First-principles data

formula, space group, case, theory, result, experiment
magnesium tungsten nitride (Mg₃WN₄), Pmn2₁, -, DFT (r2SCAN), static dielectric constant 8.8, -
La-Pd-Cu compound La₅Pd₅Cu₂, C2/m, -, DFT (r2SCAN), shear modulus 16 GPa; Young's modulus 44 GPa, -
hafnium zirconium carbide (Hf₂ZrC₃), P-3m1, -, DFT (PBEsol), phonon-limited resistivity at 300 K along the best direction 14.44 μΩ cm; ratio of the highest to the lowest resistivity by direction 1.01; phonon-limited resistivity at 77 K by Ziman's formula 0.95 μΩ cm; rise of the phonon-limited resistivity with temperature at 300 K 0.515 % per K; Drude lifetime of the electrons at 300 K 29.1 fs; plasma energy in PBEsol 3.40 eV, -
Cu9In11Se20, I-4, -, r2SCAN+rVV10, net magnetic moment 0.00 μB per atom, -
Dy-Rh-Ga compound Dy₂RhGa₃, Cm, -, DFT (r2SCAN), formation energy -0.84 eV per atom, -
strontium iridium oxide (Sr₂IrO₄), I4/mmm, -, DFT (r2SCAN), bulk modulus 149 GPa, "Sr2IrO4 (I41/acd): bulk modulus = 162 GPa (20 K, synchrotron powder XRD in a diamond anvil cell with helium)"
Ga₂SiTe, I-42d, -, hybrid DFT (HSE06), "least vertical distance from the electrons' band to the next, near its edge, in HSE06, up to 5 eV 0.00 eV", -
tantalum niobium antimonide (TaNb₄Sb₂), I4/mmm, -, r2SCAN+rVV10, density 9.59 g/cm³; energy above competing phases 202 meV/atom; cohesive energy 6.00 eV/atom; states at Fermi level 0.74 per eV per atom, -
Cd4SeS3, Pmn21, -, hybrid DFT (HSE06), calculated least direct gap 2.01 eV, -
In₂SiO₅, Pnnm, -, PBE0, static dielectric constant 7.4, -
TiGeO₄, Cmmm, (100) slab, r2SCAN+rVV10, ionization potential 7.84 eV, -
antifluorite Mg₂Sn, Fm-3m, -, DFT (r2SCAN), calculated least direct gap 2.02 eV, smallest direct gap = 1.2 eV